LAK gives monoclinic In8P3As5 (P2) an electron effective mass of 0.06 m₀.
GFN1-xTB (tight binding) gives Ge3Si (Cm) (+4.5% shear strain between [001] and [010]) a strain energy of 6.627 meV/atom and a shear component of the stress tensor of 1.967 GPa.
GFN1-xTB (tight binding) gives monoclinic ZrTi3O8 (P2) (-1.6% uniaxial strain along [001]) (remark: doubtful) an electron effective mass of 4.90 m₀.
DFT-LDA predicts that tetragonal Cd3Sn2CuO6 (P4mm) has a ΔHf of -0.89 eV atom⁻¹.
DFT (PBEsol) predicts that orthorhombic Fe2CrO4 (Imma) has a near-Fermi-level density of states (DOS, window half-width ≈ 0.4 eV) of 0.621 states/eV per atom, a spin polarisation near the Fermi level of -15.16 % and a max. atomic spin moment ms of 3.440 μB.
r2SCAN meta-GGA predicts that trigonal Sc2Ge2Te5 (P3m1) (P3m1 order with 36% unlike pairs) has a near-Fermi-level density of states (DOS, window half-width ≈ 0.4 eV) of 0.203 states/eV per atom.
DFT (PBEsol) predicts that trigonal ScInGa2O6 (P-3m1) has a ΔHf of -2.31 eV atom⁻¹.
DFT (PBEsol) predicts that orthorhombic CuTaS3 (Pnma) (-1.2% biaxial strain in the (001) plane) (remark: doubtful: the gap is so narrow that the bands may be inverted) has an electron effective mass of 0.67 m₀.
PET-OMat-S (machine-learned potential) gives cubic NbN a bulk elastic modulus of 269 GPa. As measured, NbN (Fm-3m) has a bulk modulus of 292 GPa (single crystal, from measured single-crystal elastic constants).
r2SCAN+D3(BJ) predicts that NaCl-type MgTe (started as rocksalt) (remark: doubtful: it includes the strain energy of another functional's geometry) has a ΔE relative to the ZB phase of 31.42 meV/atom.
DFT (PBE) predicts that Te-I (-1% biaxial strain in the (0001) plane) (remark: without LO-TO splitting) has a highest optical phonon frequency at Γ of 128 1/cm. When unstrained Te (P3221) is measured, the highest zone-centre phonon is 141 cm⁻¹ (Raman at room temperature).
PET-OMat-S+D3(BJ) (machine-learned potential) predicts that rhombohedral GeSnAs2 (R3m) has a volume of 29.5 Å³ per atom.
rev-vdW-DF2 gives tetragonal MnNi2 (I4/mmm) (remark: not the ground state) a near-Fermi-level density of states (DOS, window half-width ≈ 0.2 eV) of 1.573 states/eV per atom and a spin polarisation near the Fermi level of 15.63 %.
DFT-LDA predicts that a two-dimensional (2D) nanosheet of GeSe (+0.5% biaxial strain in its plane) has a strain energy of 0.424 meV/atom and a mean in-plane stress (σxx + σyy)/2 (negative in compression) of 0.253 N/m.
PET-OMAD-S (machine-learned potential) gives monoclinic Bi2TaNbO8 (Pm) (-1.5% uniaxial strain along [100]) a volume of 13.7 Å³ per atom.
r2SCAN meta-GGA predicts that V7FeO12 (Cm) has a net magnetic moment μ of 0.85 μB/atom.